{"compound": "Mn₄FeRu₃Ni₄Ga₄", "space_group": "P-43m", "method": "r2SCAN+rVV10", "density of states within about 0.4 eV of the Fermi energy [states/eV per atom]": 0.516, "near-E_F spin polarization [%]": 62.53, "largest local spin magnetic moment μ_spin [Bohr magnetons]": 3.425}
{"compound": "TaTe2", "space_group": "Pa-3", "method": "r2SCAN+D3(BJ)", "density of states within about 0.4 eV of the Fermi energy [states/eV per atom]": 1.132, "energy difference ΔE with respect to the octahedral 1T phase [meV per atom]": 394.8}
{"compound": "Pt₃Ge (platinum germanide)", "space_group": "Imma", "method": "SOGGA11", "remark": "doubtful: the average over energy may be far from the value at the Fermi level itself, and can even change the other way", "density of states within about 0.4 eV of the Fermi energy [states/eV per atom]": 0.322}
{"compound": "Zr3PtS4Te4", "space_group": "P2/m", "method": "v2-sregTM", "density of states within about 0.4 eV of the Fermi energy [states/eV per atom]": 0.309}
{"compound": "Ta2Mn3Au", "space_group": "P63/mmc", "method": "DFT-PBEsol", "density of states within about 0.4 eV of the Fermi energy [states/eV per atom]": 0.980, "G_VRH [GPa]": 109.1, "VRH-averaged elastic modulus E [GPa]": 287.5, "C11 [GPa]": 421.1, "C12 [GPa]": 172.1, "C13 [GPa]": 190.1}
{"compound": "SnP₄S₇", "space_group": "P-3m1", "method": "DFT (LDA)", "density of states within about 0.4 eV of the Fermi energy [states/eV per atom]": 0.261}
{"compound": "Mg3CuO4", "space_group": "R-3m", "method": "DFT (r2SCAN)", "density of states within about 0.4 eV of the Fermi energy [states/eV per atom]": 0.323, "near-E_F spin polarization [%]": -99.97, "largest local spin magnetic moment μ_spin [Bohr magnetons]": 0.644}
{"compound": "Fe₆Pt₃PdNi₂ intermetallic", "space_group": "P4/mmm", "method": "HSE12s", "density of states within about 0.4 eV of the Fermi energy [states/eV per atom]": 0.382, "near-E_F spin polarization [%]": -47.14, "largest local spin magnetic moment μ_spin [Bohr magnetons]": 3.627}
{"compound": "Sn₆Ge₅Si", "space_group": "P3m1", "method": "MS0", "density of states within about 0.4 eV of the Fermi energy [states/eV per atom]": 0.162}
{"compound": "Nb₂MnPd₉ intermetallic", "space_group": "P4/mmm", "method": "PBEsol+SOC", "density of states within about 0.4 eV of the Fermi energy [states/eV per atom]": 0.638, "largest local spin magnetic moment μ_spin [Bohr magnetons]": 4.089, "largest absolute orbital contribution to an atom's magnetic moment [Bohr magnetons]": 0.012}
{"compound": "Ba₃V₂O₇ (barium vanadium oxide)", "space_group": "I4/mmm", "system": "no spin", "method": "DFT-PBEsol", "density of states within about 0.4 eV of the Fermi energy [states/eV per atom]": 0.338}
{"compound": "FeCo₂NiPd intermetallic", "space_group": "P-1", "system": "P-1 order with 80% unlike pairs", "method": "DFT-PBEsol", "density of states within about 0.4 eV of the Fermi energy [states/eV per atom]": 1.062, "near-E_F spin polarization [%]": -55.75, "largest local spin magnetic moment μ_spin [Bohr magnetons]": 2.595}
{"compound": "MoSnPt₃Se₁₀ (molybdenum tin platinum selenide)", "space_group": "P3m1", "method": "optB88-vdW", "density of states within about 0.4 eV of the Fermi energy [states/eV per atom]": 0.306}
{"compound": "Pd₄AgAu₂ intermetallic", "space_group": "C2", "system": "C2 order", "method": "DFT (r2SCAN)", "density of states within about 0.4 eV of the Fermi energy [states/eV per atom]": 0.981, "energy relative to the ordered C2/c structure [meV per atom]": -0.937}
{"compound": "Ta₂Ni₁₂Si₇ (tantalum nickel silicide)", "space_group": "P-3", "method": "mBEEF", "density of states within about 0.4 eV of the Fermi energy [states/eV per atom]": 0.555}
{"compound": "CaMn2P2", "space_group": "I4/mmm", "system": "spins alternating (110) planes", "method": "DFT-PBEsol", "density of states within about 0.4 eV of the Fermi energy [states/eV per atom]": 0.869, "largest local spin magnetic moment μ_spin [Bohr magnetons]": 0.830, "energy relative to the FM-initialized state [meV per Mn atom]": 30.52, "expt.": "CaMn2P2 (P-3m1): ordered moment 4.2 μB (for Mn, give or take 0.5, at a low temperature, by neutron diffraction, on a single crystal)"}
{"compound": "Pd3PtCu4", "space_group": "Im-3m", "method": "DFT-PBEsol", "density of states within about 0.4 eV of the Fermi energy [states/eV per atom]": 1.133}
{"compound": "HfTiVTa₂C₅", "space_group": "Pm", "method": "DFT (LDA)", "density of states within about 0.4 eV of the Fermi energy [states/eV per atom]": 0.337}
{"compound": "Ca₃Hf₂Se₇ (calcium hafnium selenide)", "space_group": "I4/mmm", "method": "BLYP", "density of states within about 0.4 eV of the Fermi energy [states/eV per atom]": 0.111}
{"compound": "C₆H₁₀Te₆", "space_group": "C2", "system": "at 6 GPa", "method": "r2SCAN+D3(BJ)", "density of states within about 0.4 eV of the Fermi energy [states/eV per atom]": 0.150}
{"compound": "Nb2W2S5Se3", "space_group": "P3m1", "system": "at 3 GPa", "method": "TASK", "density of states within about 0.4 eV of the Fermi energy [states/eV per atom]": 0.402}
{"compound": "TaNb₂MoS₈ (tantalum niobium molybdenum sulfide)", "space_group": "Pmm2", "system": "+0.5% uniaxial strain along [100]", "method": "HSE06+D3(BJ)", "density of states within about 0.4 eV of the Fermi energy [states/eV per atom]": 0.373}
{"compound": "Sn₃V₃C₄Ge₂", "space_group": "Pmm2", "method": "DFT-PBEsol", "density of states within about 0.4 eV of the Fermi energy [states/eV per atom]": 0.658}
{"compound": "Co4FePtNi12", "space_group": "P-1", "system": "-1% uniaxial strain along [100]", "method": "DFT (r2SCAN)", "density of states within about 0.4 eV of the Fermi energy [states/eV per atom]": 0.931, "near-E_F spin polarization [%]": -70.16, "largest local spin magnetic moment μ_spin [Bohr magnetons]": 3.089, "ΔE vs. the undeformed cell [meV per atom]": 0.935, "σ (uniaxial, tension positive) [GPa]": -2.870}